Simulation summary

* L21 SnCo2Ti: GGA-PBEsol mean atomic volume 14 Å^3/atom; vs experiment: volume = 14.02 Å³/atom (diffraction)
* monoclinic GaInAlP3 (space group No. 6), superlattice with a 1 + 1 repeat: MACE-MPA-0 (machine-learned potential) mean atomic volume 23 Å^3/atom
* Pt2NiPdSi2 (space group P-4m2), 1 + 1 superlattice: WC mean atomic volume 15 Å^3/atom
* tetragonal Ti2LaNaO6 (space group No. 123): SevenNet-l3i5 (machine-learned potential) mean atomic volume 12 Å^3/atom
* monoclinic K4Cl2IBr (space group No. 13), superlattice with a 2 + 2 repeat: MACE-MPA-0 (machine-learned potential) mean atomic volume 37 Å^3/atom
* trigonal Mg2PbHgSe4 (space group No. 156), superlattice with a 1 + 1 repeat: r2SCAN meta-GGA mean atomic volume 30 Å^3/atom
* trigonal HfGeSi4C6 (space group No. 156), superlattice with a 1 + 1 repeat: GGA-PBEsol mean atomic volume 11 Å^3/atom
* AlGaCO (space group R3m), 1 + 1 superlattice: MACE-MPA-0 (machine-learned potential) mean atomic volume 12 Å^3/atom
* monoclinic BiSbSe3 (space group No. 9): GGA-PBE mean atomic volume 30 Å^3/atom
* PtPdSi2 (space group Pmc21): MACE-MPA-0 (machine-learned potential) mean atomic volume 15 Å^3/atom
* orthorhombic AuAgCs2O2 (space group No. 38), superlattice with a 2 + 2 repeat: r²SCAN+D3(BJ) mean atomic volume 29 Å^3/atom
* orthorhombic TiHfLaKO6 (space group No. 25), superlattice with a 2 + 2 repeat: GGA-PBEsol mean atomic volume 13 Å^3/atom
* orthorhombic TaBiPb2O6 (space group No. 38): GGA-PBEsol mean atomic volume 17 Å^3/atom
* rhombohedral TlRbYb2S2Se2 (space group No. 160), superlattice with a 1 + 1 repeat: r2SCAN meta-GGA mean atomic volume 27 Å^3/atom
* monoclinic Sn4S4SeTe3 (space group No. 8): SevenNet-0 (machine-learned potential) mean atomic volume 28 Å^3/atom
* tetragonal HfCeO4 (space group No. 123), superlattice with a 1 + 1 repeat: MACE-MPA-0+D3(BJ) (machine-learned potential) mean atomic volume 12 Å^3/atom
* Ni: GGA-PBE mean atomic volume 11 Å^3/atom; vs experiment: volume = 10.94 Å³/atom (diffraction)
* SnSiC2 (space group P63mc): GGA-PBE mean atomic volume 13 Å^3/atom
* rhombohedral ZnHgS2 (space group No. 160): Stillinger-Weber (force field) mean atomic volume 22 Å^3/atom
* orthorhombic VTiSiGe (space group No. 59), superlattice with a 1 + 1 repeat: r2SCAN meta-GGA mean atomic volume 14 Å^3/atom
* trigonal HgPbSe2 (space group No. 156): SevenNet-l3i5 (machine-learned potential) mean atomic volume 35 Å^3/atom
* trigonal GaAlAs2 (space group No. 156), superlattice with a 1 + 1 repeat: rev-vdW-DF2 mean atomic volume 24 Å^3/atom
* tetragonal InMnNiCu (space group No. 129), superlattice with a 1 + 1 repeat: GGA-PBEsol mean atomic volume 14 Å^3/atom
* orthorhombic AlIrY (space group No. 74): GGA-PBEsol mean atomic volume 18 Å^3/atom